- SrLaIr4 (F-43m): PET-OMat-S (machine-learned potential) formation energy -0.50 eV per atom
- MgBeZn4Te6 (P3m1): PET-OMat-S (machine-learned potential) atomic volume 29.2 Å3/atom
- Mg3SSe2 (Immm): GGA-PBEsol elastic Debye temperature θD 435.6 K
- RbLi2ScAs2 (P-3m1): MACE-MPA-0 (machine-learned potential) formation energy -0.81 eV per atom
- VCr3S6 (R-3): GGA-PBEsol (remark: not the ground state) formation energy -0.80 eV per atom
- ZrVGe (P4/nmm): RPA@r2SCAN formation energy -0.75 eV per atom
- CdZn2STe2 (I-4m2): vdW-DF-C09 electron band mass 0.09 mₑ
- SnFe3Ge2 (P6/mmm), under uniaxial strain of -0.5% in the [11-20] direction: r²SCAN mean density of states in a window of roughly ±0.2 eV centred on EF 0.538 states/eV per atom, spin polarization ratio near the Fermi energy -2.88 %, largest on-site spin moment 2.400 μ_B, total energy per atom referenced to zero strain 0.204 meV atom⁻¹, applied uniaxial stress (σ > 0 for tension) -1.005 GPa
- MoPt2-type VPt2 (Immm): SG4 mean density of states in a window of roughly ±0.2 eV centred on EF 0.677 states/eV per atom, mean Fermi speed 4.693 10⁵ m/s
- CaLi2Zn2 (I4/mmm): HSE lowest zone-center optical phonon frequency (negative if imaginary) -69.28 cm^-1
- TiTaMnIr (F-43m): AM05 mean density of states in a window of roughly ±0.2 eV centred on EF 1.100 states/eV per atom, mean Fermi speed 2.792 10⁵ m/s, spin polarization ratio near the Fermi energy 24.12 %, largest on-site spin moment 0.281 μ_B
- Pb5SnS5Te (P3m1), (11-20) biaxial strain, ε∥ = -3%, ε⊥ = 0: rVV10 mean density of states in a window of roughly ±0.4 eV centred on EF 0.089 states/eV per atom
- Li3Cl2At (Imm2), biaxially strained by -2.4% in the (001) plane: HISS calculated band-gap energy 4.37 eV
- NbFe2In (Fm-3m), +2% biaxial strain in the (110) plane: GGA-PBEsol lowest zone-center optical phonon frequency (negative if imaginary) 172.6 cm^-1
- Pd3PtSn4 (Pm): MACE-MPA-0 (machine-learned potential) polycrystalline transverse sound velocity 1.712 km/s, elastic Debye temperature θD 210.7 K
- InGaAsP (Cc): HSE atomic volume 24.2 Å3/atom
- Cs2CaCd2Se4 (C2/m): r2SCAN+D3(BJ)-ATM lowest zone-center optical phonon frequency (negative if imaginary) 43.76 cm^-1, orientationally averaged electronic relative permittivity εr,∞ 4.739, orientationally averaged refractive index in the long-wavelength limit 2.177
- AcHgO6I (P312): r²SCAN lowest zone-center optical phonon frequency (negative if imaginary) -30.92 cm^-1, orientationally averaged electronic relative permittivity εr,∞ 3.831, orientationally averaged refractive index in the long-wavelength limit 1.957, ne − no -0.146
- SrLuCuSe3 (Cmcm): PET-OMAD-S (machine-learned potential) atomic volume 23.0 Å3/atom
- LaInSi2 (P-3m1), biaxially strained by -1.5% in the (11-20) plane: GGA-PBEsol atomic volume 22.5 Å3/atom
- ZrPdCu4 (F-43m): GGA-PBEsol mean density of states in a window of roughly ±0.2 eV centred on EF 0.414 states/eV per atom, Voigt–Reuss–Hill shear modulus 72.41 GPa, VRH Young's modulus 190.8 GPa, elastic tensor component C11 275.1 GPa, elastic tensor component C12 124.1 GPa, elastic tensor component C44 70.44 GPa
- AlSb (P42/mnm): LDA (remark: without LO-TO splitting) maximum zone-center phonon frequency (no LO-TO splitting) 334 cm^-1; vs expt.: AlSb (F-43m): highest zone-centre phonon = 319 cm⁻¹ (infrared reststrahlen reflectivity)
- Ag3NbS2TeSe (Cm): PET-OMat-S (machine-learned potential) atomic volume 29.6 Å3/atom
- Zr2CuZn (P4/mmm): r²SCAN formation energy -0.20 eV per atom